Calculated properties

At the r²SCAN level, Sn2GePb5 (space group Pm) (+3% biaxial strain in the (001) plane) shows a volume per atom of 39.3 Å³ per atom.

At the r²SCAN level, Hf4Nb3 (space group I4/mmm) shows a volume per atom of 20.4 Å³ per atom.

At the HSE06 level, Ti2CuAl (space group P4/mmm, No. 123) shows a volume per atom of 15.1 Å³ per atom.

At the r²SCAN level, CdAs2 (cadmium diarsenide) (space group I4_122, No. 98) (-0.75% uniaxial strain along [110]) shows a volume per atom of 25.3 Å³ per atom.

According to r²SCAN, LiAl2 (space group Fm-3m) has a volume per atom of 17.5 Å³ per atom.

According to r2SCAN+D3(BJ), TeSe2 (space group C2, No. 5) (+1.6% uniaxial strain along [010]) has a volume per atom of 29.2 Å³ per atom.

At the r²SCAN level, WMnNiAl (space group F-43m) shows a volume per atom of 12.6 Å³ per atom.

According to r²SCAN, PbSi3 (space group P-4m2, No. 115) has a volume per atom of 24.3 Å³ per atom.

At the vdW-DF-cx level, In2ZnSiTe4 (space group I-42m, No. 121) shows a volume per atom of 28.8 Å³ per atom.

According to LDA, SrMg2AuAg (space group Fmm2, No. 42) has a volume per atom of 22.7 Å³ per atom.

At the r²SCAN level, Ir6SnPb5 (space group R32, No. 155) shows a volume per atom of 20.8 Å³ per atom.

At the PBEsol level, KSbO2 (space group C2/c) shows a volume per atom of 18.6 Å³ per atom.

At the HSE06 level, BaLaZn2Si2 (space group P-3m1, No. 164) shows a volume per atom of 24.8 Å³ per atom.

According to r²SCAN, Na2PbSe2O8 (space group R-3m) has a volume per atom of 13.7 Å³ per atom.

At the optPBE-vdW level, VMnFeSn (space group F-43m) shows a volume per atom of 13.4 Å³ per atom.

According to PBEsol, Mg3Cd3Se2Te4 (space group P3m1, No. 156) (+0.5% biaxial strain in the (0001) plane) has a volume per atom of 31.5 Å³ per atom.

At the PBEsol level, MgY2ZrN4 (space group I-42m) shows a volume per atom of 16.0 Å³ per atom.

According to r²SCAN, CaBi (space group P6_3/mmc, No. 194) (+0.8% biaxial strain in the (0001) plane) has a volume per atom of 35.3 Å³ per atom.

According to LDA, ZnCoB (space group P4/nmm, No. 129) has a volume per atom of 9.8 Å³ per atom.

At the HSE06 level, BeHg2TeSe2 (space group Cmc2_1, No. 36) shows a volume per atom of 26.4 Å³ per atom.

At the LDA level, BaAs2P (space group C2/m, No. 12) shows a volume per atom of 25.3 Å³ per atom.

According to LDA, Ca2Pd3Sn2 (space group R3m, No. 160) has a volume per atom of 20.1 Å³ per atom.

At the r²SCAN level, NaSc2BiO6 (space group R3, No. 146) (at 4 GPa) shows a volume per atom of 12.4 Å³ per atom.

According to HISS, Ba4FeCoO6 (space group C2/m, No. 12) has a volume per atom of 16.9 Å³ per atom.

According to Tersoff (force field), SiGe (space group Pmma, No. 51) has a volume per atom of 21.3 Å³ per atom.

According to optB86b-vdW, HfNbTa2C4 (space group P2/m, No. 10) has a volume per atom of 11.5 Å³ per atom.

According to r²SCAN, RbCdBiI6 (space group P312) (at 6 GPa) has a volume per atom of 37.1 Å³ per atom.

At the PET-MAD-S 1.6+D3(BJ) (machine-learned potential) level, InS (indium(II) sulfide) (space group Pnnm, No. 58) (+0.8% biaxial strain in the (001) plane) shows a volume per atom of 24.2 Å³ per atom. Experimentally, unstrained InS (Pnnm) has a volume of 23.29 Å³/atom (diffraction).

According to HSE06, In3B2AsSb4 (space group R3m, No. 160) has a volume per atom of 26.5 Å³ per atom.

At the PBEsol level, AgAl3 (space group Pmmm, No. 47) shows a volume per atom of 16.3 Å³ per atom.

According to PBEsol, ScZn3 (space group P63/mmc) has a volume per atom of 15.7 Å³ per atom.

According to r2SCAN+rVV10, In4N2PAs (space group I-4, No. 82) (+3% biaxial strain in the (001) plane) has a volume per atom of 20.7 Å³ per atom.